Calculated properties

compound, space group, method, remark, E_f [eV atom⁻¹], measured
cubic CsAgMoS₄, #216, SCAN, doubtful: it includes the strain energy of another functional's geometry, -0.6, -
monoclinic HfWTi₂O₈, #8, LAK, doubtful: it includes the strain energy of another functional's geometry, -3.1, -
tetragonal Sn₂SbTaO₆, #87, SevenNet-0 (machine-learned potential), -, -1.6, -
orthorhombic Ru₃NiSi₈, #65, GGA-PBEsol, -, -0.4, -
trigonal AlB₅N₃P₃, #156, LDA, -, -0.5, -
hexagonal GaSc₅N₆, #187, PET-OMat-S (machine-learned potential), -, -1.6, -
cubic Tl₂InScF₆, #225, GGA-PBEsol, -, -2.6, -
rhombohedral GaAlBi₂, #160, GGA-PBE, -, 0.0, -
trigonal Au₂ClBr, #156, r²SCAN, -, 0.0, -
tetragonal Ni₂AlO₄, #141, GGA-PBE, not the ground state, -1.5, -
hexagonal AuCu₃, #187, LAK, doubtful: it includes the strain energy of another functional's geometry, 0.1, "AuCu3 (Pm-3m): formation enthalpy = -29 kJ/mol, or -0.074 eV/atom (320 K)"
KScSn2O6, Amm2, r²SCAN, -, -2.2, -